DFT results

- xenon (Xe) (space group Fm-3m), at 2 GPa: HSE06+D3 a 5.810 Å, density 4.446 g cm⁻³, mean distance to the closest neighbouring atom 4.108 Å, shortest Xe–neighbor distance in the first coordination shell 4.108 Å, longest Xe bond length in the first coordination shell 4.108 Å, volumetric strain -32.25 % [measured: Xe (solid, Fm-3m) at ambient pressure: a = 6.25 Å (88 K), density = 3.78 g/cm³ (solid, cryogenic)]
- Cr2B (space group I4/mcm), +2% uniaxial strain along [001]: r²SCAN a 5.078 Å, lattice parameter c 4.322 Å, density 6.842 g cm⁻³, mean distance to the closest neighbouring atom 2.175 Å, shortest B–neighbor distance in the first coordination shell 2.161 Å, longest B bond length in the first coordination shell 2.182 Å [measured: unstrained Cr2B (CuAl2 type, I4/mcm): a = 5.18, c = 4.316 Å, density = 6.53 g/cm³ (theoretical (X-ray) density)]
- In2SnSe (space group Pmn21): r²SCAN a 4.687 Å, lattice parameter b 9.065 Å, lattice parameter c 6.252 Å, density 5.342 g cm⁻³, mean distance to the closest neighbouring atom 2.766 Å
- K2Cd2STeSe (space group Cm): GGA-PBEsol a 14.45 Å, lattice parameter b 4.410 Å, lattice parameter c 8.065 Å, density 4.158 g cm⁻³, mean distance to the closest neighbouring atom 2.738 Å, cell angle beta (conventional cell) 122.7 deg
- Sc2MnCuSi4 (space group Amm2), +2.4% biaxial strain in the (001) plane: r²SCAN a 6.324 Å, lattice parameter b 4.018 Å, lattice parameter c 9.394 Å, density 4.463 g cm⁻³, mean distance to the closest neighbouring atom 2.485 Å, shortest Si–neighbor distance in the first coordination shell 2.389 Å
- C18H4Cl4N4S4 (space group P-1), at 1 GPa: HSE06+D3 a 5.996 Å, lattice parameter b 7.645 Å, lattice parameter c 10.23 Å, density 2.020 g cm⁻³, mean distance to the closest neighbouring atom 1.364 Å, shortest Cl–neighbor distance in the first coordination shell 1.703 Å [measured: C18H4Cl4N4S4 (P-1): a = 6.1, b = 7.63, c = 10.25 Å (single crystal, single-crystal X-ray diffraction, on the paper's own axes)]
- Ga7AlTe2Se6 (space group P3m1), -2% uniaxial strain along [1-100]: r²SCAN+D3(BJ) a 3.784 Å, lattice parameter c 32.68 Å, density 5.035 g cm⁻³, mean distance to the closest neighbouring atom 2.462 Å, shortest Te–neighbor distance in the first coordination shell 2.588 Å, longest Te bond length in the first coordination shell 2.598 Å
- Ba2ScNbO6 (space group Amm2), -1.5% biaxial strain in the (010) plane: GGA-PBEsol a 8.084 Å, lattice parameter b 5.865 Å, lattice parameter c 5.741 Å, density 6.205 g cm⁻³, mean distance to the closest neighbouring atom 2.124 Å, shortest Ba–neighbor distance in the first coordination shell 2.753 Å
- LaNiO3 (space group Imma): r²SCAN a 5.380 Å, lattice parameter b 7.571 Å, lattice parameter c 5.462 Å, density 7.333 g cm⁻³, mean distance to the closest neighbouring atom 2.026 Å [measured: LaNiO3 (rhombohedral, R-3c): density = 7.219 g/cm³]
- C6H10O6 (space group C2), at 4 GPa: HSE06+D3 a 14.48 Å, lattice parameter b 3.926 Å, lattice parameter c 6.577 Å, density 1.778 g cm⁻³, mean distance to the closest neighbouring atom 1.131 Å, shortest H–neighbor distance in the first coordination shell 1.023 Å
- BeAg2SnTe4 (space group Ama2): r²SCAN a 8.888 Å, lattice parameter b 8.960 Å, lattice parameter c 12.31 Å, density 5.786 g cm⁻³, mean distance to the closest neighbouring atom 2.612 Å
- CsInBr3 (space group R-3): GGA-PBEsol a 8.102 Å, lattice parameter c 19.30 Å, density 4.427 g cm⁻³, mean distance to the closest neighbouring atom 2.937 Å
- TaVNi6 (space group Pmm2): r²SCAN a 4.139 Å, lattice parameter b 5.013 Å, lattice parameter c 4.427 Å, density 10.56 g cm⁻³, mean distance to the closest neighbouring atom 2.460 Å, shortest Ni–neighbor distance in the first coordination shell 2.423 Å
- La2YIn3Te6 (space group C2/m): r²SCAN a 7.903 Å, lattice parameter b 13.68 Å, lattice parameter c 8.488 Å, density 5.623 g cm⁻³, mean distance to the closest neighbouring atom 3.212 Å, cell angle beta (conventional cell) 108.1 deg
- niobium disulphide (NbS2) (space group P63/mmc): r²SCAN+D3(BJ) a 3.348 Å, lattice parameter c 23.55 Å, density 4.561 g cm⁻³, mean distance to the closest neighbouring atom 2.470 Å [measured: NbS2 (phase not stated): density = 4.4 g/cm³]
- SnPt2Se6 (space group C2/m), +0.5% uniaxial strain along [010]: r²SCAN+D3(BJ) a 11.78 Å, lattice parameter b 3.765 Å, lattice parameter c 10.34 Å, density 7.749 g cm⁻³, mean distance to the closest neighbouring atom 2.529 Å, shortest Pt–neighbor distance in the first coordination shell 2.501 Å
- SnC2N2Se2 (space group P-1), at 1 GPa: r²SCAN+rVV10 a 4.845 Å, lattice parameter b 5.785 Å, lattice parameter c 10.20 Å, density 3.922 g cm⁻³, mean distance to the closest neighbouring atom 1.494 Å, shortest Sn–neighbor distance in the first coordination shell 2.204 Å
- CoPt2Ni9 (space group P-3m1), +1% biaxial strain in the (0001) plane: GGA-PBEsol a 5.088 Å, lattice parameter c 6.118 Å, density 11.83 g cm⁻³, mean distance to the closest neighbouring atom 2.478 Å, shortest Co–neighbor distance in the first coordination shell 2.462 Å, longest Co bond length in the first coordination shell 2.544 Å
- alpha-Bi2O3 (space group P21/c), +1% uniaxial strain along [100]: r²SCAN a 5.939 Å, lattice parameter b 8.127 Å, lattice parameter c 7.499 Å, density 9.295 g cm⁻³, mean distance to the closest neighbouring atom 2.160 Å, shortest Bi–neighbor distance in the first coordination shell 2.134 Å [measured: Bi2O3 (monoclinic alpha, P21/c): a = 5.849, b = 8.166, c = 7.51 Å (P21/c setting, on the paper's own axes); unstrained Bi2O3 (α (bismite), P21/c): density = 9.371 g/cm³ (X-ray)]
- Eu3Ir4Zn7 (space group Immm): PBE+U a 4.320 Å, lattice parameter b 10.02 Å, lattice parameter c 13.18 Å
- CaCuOTe (space group P4/nmm): r²SCAN a 3.943 Å, lattice parameter c 11.82 Å, density 4.467 g cm⁻³, mean distance to the closest neighbouring atom 2.409 Å
- PbSi6CGe6 (space group Cm), +1% biaxial strain in the (001) plane: r²SCAN a 16.97 Å, lattice parameter b 3.882 Å, lattice parameter c 9.512 Å, density 4.722 g cm⁻³, mean distance to the closest neighbouring atom 2.297 Å, shortest Si–neighbor distance in the first coordination shell 1.939 Å
- LaLuCu2O5 (space group Cm), +1.2% uniaxial strain along [010]: r²SCAN a 12.66 Å, lattice parameter b 3.997 Å, lattice parameter c 4.957 Å, density 7.421 g cm⁻³, mean distance to the closest neighbouring atom 1.996 Å, shortest Lu–neighbor distance in the first coordination shell 2.212 Å
- orthorhombic tridymite (silicon dioxide) (space group C2221), +0.8% biaxial strain in the (010) plane: HSE06 a 5.084 Å, lattice parameter b 8.860 Å, lattice parameter c 8.423 Å, density 2.104 g cm⁻³, mean distance to the closest neighbouring atom 1.605 Å, shortest Si–neighbor distance in the first coordination shell 1.602 Å [measured: SiO2 (C2221): a = 5.034, b = 8.755, c = 8.212 Å (diffraction, on the paper's own axes); unstrained SiO2 (α-tridymite, C2221): density = 2.26 g/cm³ (natural mineral)]
- G-phase MnAl12, -0.75% uniaxial strain along [111]: r²SCAN a 7.395 Å, density 3.111 g cm⁻³, mean distance to the closest neighbouring atom 2.637 Å, shortest Al–neighbor distance in the first coordination shell 2.630 Å, longest Al bond length in the first coordination shell 2.887 Å, mean transverse normal strain 0.144 % [measured: unstrained MnAl12 (1/0 cubic approximant, Im-3): a = 7.5 Å]
- ZrNb2Ti3Ge2Si (space group Amm2), -1.2% biaxial strain in the (010) plane: r²SCAN a 3.615 Å, lattice parameter b 12.08 Å, lattice parameter c 6.796 Å, density 6.645 g cm⁻³, mean distance to the closest neighbouring atom 2.606 Å, shortest Ge–neighbor distance in the first coordination shell 2.614 Å
- TaPt4S7Se3 (space group P3m1): r²SCAN+D3(BJ) a 3.559 Å, lattice parameter c 27.05 Å, density 7.963 g cm⁻³, mean distance to the closest neighbouring atom 2.432 Å, shortest Se–neighbor distance in the first coordination shell 2.472 Å, longest Se bond length in the first coordination shell 2.613 Å
- SrSnF6 (space group R-3): GGA-PBEsol a 6.178 Å, lattice parameter c 15.16 Å, density 3.185 g cm⁻³, mean distance to the closest neighbouring atom 2.034 Å
- AgCu2Al (space group Pm), +2.4% uniaxial strain along [010]: r²SCAN a 4.469 Å, lattice parameter b 2.846 Å, lattice parameter c 8.972 Å, density 7.853 g cm⁻³, mean distance to the closest neighbouring atom 2.570 Å, shortest Cu–neighbor distance in the first coordination shell 2.508 Å
- LiCa2AgCl6 (space group R3): HSE06 a 6.819 Å, lattice parameter c 18.64 Å, density 2.705 g cm⁻³, mean distance to the closest neighbouring atom 2.618 Å, shortest Cl–neighbor distance in the first coordination shell 2.526 Å, longest Cl bond length in the first coordination shell 3.014 Å
- LuSe2 (space group Pmmn): GGA-PBEsol a 3.963 Å, lattice parameter b 3.963 Å, lattice parameter c 8.079 Å, density 8.713 g cm⁻³, mean distance to the closest neighbouring atom 2.852 Å, shortest Lu–neighbor distance in the first coordination shell 2.877 Å
- C6H6N4O2 (space group P-1), +1% biaxial strain in the (100) plane: r²SCAN+D3(BJ) a 4.964 Å, lattice parameter b 7.096 Å, lattice parameter c 10.02 Å, density 1.684 g cm⁻³, mean distance to the closest neighbouring atom 1.151 Å, shortest N–neighbor distance in the first coordination shell 1.012 Å [measured: C6H6N4O2 (P-1): a = 5.025, b = 7.098, c = 10.12 Å (single crystal, 153 K, single-crystal diffraction, on the paper's own axes)]